Calculations on MgAl2TeSe3 [Pnma] with HSE06 hybrid DFT yield a theoretical bandgap of 2.3 eV.
Calculations on orthorhombic Ag1 O5 V2 [Pnma, no. 62] with r²SCAN+U yield a theoretical bandgap of 1.3 eV.
With DD-r²SCANH with spin-orbit coupling, we obtain for rhombohedral Ba2 Mo1 O6 Zn1 [R-3m, no. 166] a theoretical bandgap of 4.3 eV.
Calculations on tetragonal Ag1 Hg2 In1 Te4 [I-42m, no. 121] with r²SCAN+rVV10 (remark: without spin-orbit coupling) yield a theoretical bandgap of 0.1 eV.
Calculations on orthorhombic Al1 Sc1 Se5 Zr1 [Pnma, no. 62] with r²SCAN+rVV10 yield a theoretical bandgap of 1.2 eV.
Calculations on LiSr2BrO6 [Fm-3m] with HSE06 hybrid DFT yield a theoretical bandgap of 2.8 eV.
Calculations on orthorhombic Si1 Ta1 [Cmme, no. 67] with r2SCAN meta-GGA yield a theoretical bandgap of 0.0 eV.
Calculations on monoclinic S3 Sc2 [C2/m, no. 12] with HSE06 hybrid DFT yield a theoretical bandgap of 1.8 eV. In the lab, S3 Sc2 (Fddd) shows a band gap of 2.8 eV.
Calculations on tetragonal As4 Ga2 Si1 Zn1 [I-4, no. 82] with DD-RSH-CAM with spin-orbit coupling yield a theoretical bandgap of 1.3 eV.
With HSE06 hybrid DFT, we obtain for trigonal Fe1 K1 O2 [P31c, no. 159] a theoretical bandgap of 3.6 eV.
Calculations on AgInZrTe4 [Pm] with r²SCAN+rVV10 yield a theoretical bandgap of 0.0 eV.
With HSE06 hybrid DFT, we obtain for cubic O4 Si1 V2 [Fd-3m, no. 227] a theoretical bandgap of 3.1 eV.
With HSE06 hybrid DFT, we obtain for K3DyF6 [P21/c] (remark: 4f levels left out) a theoretical bandgap of 8.7 eV.
Calculations on orthorhombic F1 O2 P1 [P2<sub>1</sub>2<sub>1</sub>2<sub>1</sub>, no. 19] with HSE06 hybrid DFT yield a theoretical bandgap of 7.8 eV.
With r2SCAN meta-GGA, we obtain for tetragonal Rh3 Sn1 [I4/mmm, no. 139] a theoretical bandgap of 0.0 eV.
Calculations on rhombohedral Ba2 Ni17 [R-3m, no. 166] with r2SCAN meta-GGA yield a theoretical bandgap of 0.0 eV.
Calculations on tetragonal Al1 La1 Mn1 O4 [I4mm, no. 107] with r²SCAN+U yield a theoretical bandgap of 3.5 eV.
With r²SCAN+U, we obtain for trigonal Mn1 O2 [P-31m, no. 162] a theoretical bandgap of 1.0 eV. Measurements on Mn1 O2 (P42/mnm) find a band gap of 0.26 eV (powder).
Calculations on orthorhombic Ba2 S5 W1 [Pnma, no. 62] with r²SCAN+rVV10 yield a theoretical bandgap of 0.8 eV.
With HSE06 hybrid DFT, we obtain for PbMgO3 [R3c] a theoretical bandgap of 2.1 eV.
With HSE06 hybrid DFT, we obtain for monoclinic O10 S1 Si4 [C2, no. 5] a theoretical bandgap of 5.2 eV.
With HSE06 hybrid DFT, we obtain for LiCuMn3Se4 [P-42m] a theoretical bandgap of 2.5 eV.
Calculations on monoclinic B4 C1 [Cm, no. 8] with r2SCAN meta-GGA yield a theoretical bandgap of 3.2 eV. Experiment gives B4 C1 (R-3m) a band gap of 2.09 eV (optical measurements).
Calculations on monoclinic N5 P3 [P2<sub>1</sub>/c, no. 14] with HSE06 hybrid DFT yield a theoretical bandgap of 4.3 eV. In experiments on N5 P3 (amorphous), the optical gap is 5.1 eV (film, approximate value).
Calculations on Na2MoTcO6 [Fm-3m] with r²SCAN+U yield a theoretical bandgap of 0.0 eV.
Calculations on MgNi3O6 [Cmmm] with HSE06 hybrid DFT yield a theoretical bandgap of 1.1 eV.
Calculations on rhombohedral La5 P3 Te1 [R3m, no. 160] with HSE06 hybrid DFT yield a theoretical bandgap of 0.0 eV.
With HSE06 hybrid DFT, we obtain for cubic Au4 Cs3 Rb1 [Pm-3m, no. 221] a theoretical bandgap of 2.1 eV.
With r2SCAN meta-GGA, we obtain for monoclinic Ba3 In1 P4 W1 [P2<sub>1</sub>/c, no. 14] a theoretical bandgap of 0.3 eV.
Calculations on tetragonal C4 Cu1 Er2 Fe2 Ni1 Tb2 [P-4m2, no. 115] with r2SCAN meta-GGA (remark: 4f levels left out) yield a theoretical bandgap of 0.0 eV.
Calculations on monoclinic Hf1 Nb2 O7 [C2/c, no. 15] with r²SCAN+rVV10 yield a theoretical bandgap of 3.4 eV.
With r2SCAN meta-GGA, we obtain for monoclinic Ag2 Ir1 O6 W1 [C2, no. 5] a theoretical bandgap of 0.0 eV.